1. tetragonal Ba₃In₂O₅Cl₂ in #139: DFT (PBE) cell volume per atom 20 A^3/atom [lab value: volume = 18.64 Å³/atom (diffraction)]
2. cubic RbSrBr₃ in #221: r2SCAN+rVV10 cell volume per atom 41 A^3/atom
3. tetragonal Ba₃Sr₆Pd in #87: DFT (r2SCAN) cell volume per atom 54 A^3/atom
4. EuTa2O6 in P4/mmm: DFT (PBE) cell volume per atom 14 A^3/atom [lab value: EuTa2O6 (Pmmm): volume = 13.02 Å³/atom (diffraction)]
5. monoclinic VWO₄ in #12: r2SCAN+U cell volume per atom 11 A^3/atom
6. triclinic NiGaF₆ in #2: r2SCAN+U cell volume per atom 11 A^3/atom
7. orthorhombic Ti₇Cl₁₆ in #58: r2SCAN+rVV10 cell volume per atom 21 A^3/atom [lab value: volume = 21.57 Å³/atom (diffraction)]
8. NaMn4AsSe3 in P1: r2SCAN+rVV10 cell volume per atom 25 A^3/atom
9. hexagonal VCo₃ in #194: DFT (r2SCAN) cell volume per atom 11 A^3/atom [lab value: VCo3 (P6/mmm): volume = 11.21 Å³/atom (diffraction)]
10. ZrSi2 in Fddd: DFT (PBE) cell volume per atom 17 A^3/atom [lab value: ZrSi2 (Cmcm): volume = 16.71 Å³/atom (diffraction)]
11. hexagonal RbMo₃S₃ in #176: DFT (r2SCAN) cell volume per atom 23 A^3/atom
12. tetragonal TlAgSe in #129, no spin: DFT (PBE) cell volume per atom 27 A^3/atom [lab value: TlAgSe (Pnma): volume = 25.11 Å³/atom (diffraction)]
13. triclinic MgMoO₄·H₂O in #2: DFT (PBE) cell volume per atom 12 A^3/atom [lab value: volume = 11.79 Å³/atom (diffraction)]
14. rhombohedral NaLi₂MoF₆ in #146: r2SCAN+U cell volume per atom 12 A^3/atom
15. rhombohedral Fe₃Cr₃O₈ in #166: r2SCAN+U cell volume per atom 11 A^3/atom
16. trigonal silver iodide (AgI) in #164: r2SCAN+D4 cell volume per atom 33 A^3/atom [lab value: AgI (P6mm): volume = 34.45 Å³/atom (diffraction)]
17. trigonal Os₇ZnB₂ in #164: DFT (PBE) cell volume per atom 13 A^3/atom
18. orthorhombic Sc₃Mg₂ZrSi₄ in #63: DFT (r2SCAN) cell volume per atom 18 A^3/atom
19. tetragonal MgTiCu₂ in #129: DFT (r2SCAN) cell volume per atom 15 A^3/atom
20. W3P in I-42m: DFT (r2SCAN) cell volume per atom 15 A^3/atom
21. cubic UCo₃ in #221: DFT (r2SCAN) cell volume per atom 13 A^3/atom
22. cubic LuPt₂ in #227: DFT (PBE) cell volume per atom 19 A^3/atom
23. tetragonal magnesium cyanamide (MgCN₂) in #119: DFT (r2SCAN) cell volume per atom 14 A^3/atom
24. NaLu5S8 in C2/m: DFT (r2SCAN) cell volume per atom 23 A^3/atom